First-principles data

- FePb2 (P42/mnm): PET-OMat-S (machine-learned potential) (remark: without LO-TO splitting) highest-frequency Γ mode without LO–TO splitting 231 cm⁻¹
- Cu3NiTi2W2 (I4mm): EAM (force field) (remark: doubtful: it relaxed to a cell whose proportions differ from the given one's by over 8%; without LO-TO splitting) highest-frequency Γ mode without LO–TO splitting 278 cm⁻¹
- rock-salt zirconium monocarbide (Fm-3m): AM05 (remark: without LO-TO splitting) highest-frequency Γ mode without LO–TO splitting 442 cm⁻¹; vs measured: zone-centre TO phonon = 13 THz (zone-centre optical mode, TO and LO not distinguished)
- ordered Ga0.25Al0.75As (Amm2), +2.4% biaxial strain in the (100) plane: GFN1-xTB (tight binding) (remark: without LO-TO splitting) highest-frequency Γ mode without LO–TO splitting 330 cm⁻¹
- germanium monoselenide, sheet, -3% biaxial strain in its plane: PET-OMat-S (machine-learned potential) (remark: doubtful: it relaxed to a cell whose proportions differ from the given one's by over 8%; without LO-TO splitting) highest-frequency Γ mode without LO–TO splitting 224 cm⁻¹
- gold monoiodide (P42/ncm): PBE+D3(BJ) (remark: without LO-TO splitting) highest-frequency Γ mode without LO–TO splitting 199 cm⁻¹
- brookite TiO2 (Pbca), -1.5% biaxial strain in the (100) plane: SevenNet-0 (machine-learned potential) (remark: without LO-TO splitting) highest-frequency Γ mode without LO–TO splitting 810 cm⁻¹; vs measured: unstrained TiO2 (rutile, P42/mnm): highest zone-centre phonon = 826 cm⁻¹ (single crystal, B2g mode)
- Al4B4N4As3P (P-6m2), +1.5% biaxial strain in the (0001) plane: r2SCAN+D3(BJ)-ATM (remark: without LO-TO splitting) highest-frequency Γ mode without LO–TO splitting 964 cm⁻¹
- rutile-type cobalt difluoride, +1.6% biaxial strain in the (001) plane: DFT-PBEsol (remark: without LO-TO splitting) highest-frequency Γ mode without LO–TO splitting 443 cm⁻¹
- wurtzite boron nitride, -2% biaxial strain in the (10-10) plane: DFT-PBE (remark: without LO-TO splitting) highest-frequency Γ mode without LO–TO splitting 1138 cm⁻¹; vs measured: unstrained BN (hexagonal layered (h-BN), P63/mmc): highest zone-centre phonon = 1365 cm⁻¹ (powder, Raman spectroscopy)
- ordered Ba0.8Sr0.2O (I4/mmm): SevenNet-0 (machine-learned potential) (remark: without LO-TO splitting) highest-frequency Γ mode without LO–TO splitting 364 cm⁻¹
- 2H-aluminium phosphide: DFT-r2SCAN (remark: without LO-TO splitting) highest-frequency Γ mode without LO–TO splitting 439 cm⁻¹
- B2NP (P3m1), +1% biaxial strain in the (11-20) plane: PET-MAD-S 1.6 (machine-learned potential) (remark: without LO-TO splitting) highest-frequency Γ mode without LO–TO splitting 979 cm⁻¹
- CoGe2Pt3Si2 (Pm): MACE-MPA-0 (machine-learned potential) (remark: without LO-TO splitting) highest-frequency Γ mode without LO–TO splitting 396 cm⁻¹
- TiN (Fm-3m), on the lattice of InN: SCAN (remark: without LO-TO splitting) highest-frequency Γ mode without LO–TO splitting 222 cm⁻¹
- Li3NbTe3S (R3m): SevenNet-l3i5 (machine-learned potential) (remark: without LO-TO splitting) highest-frequency Γ mode without LO–TO splitting 444 cm⁻¹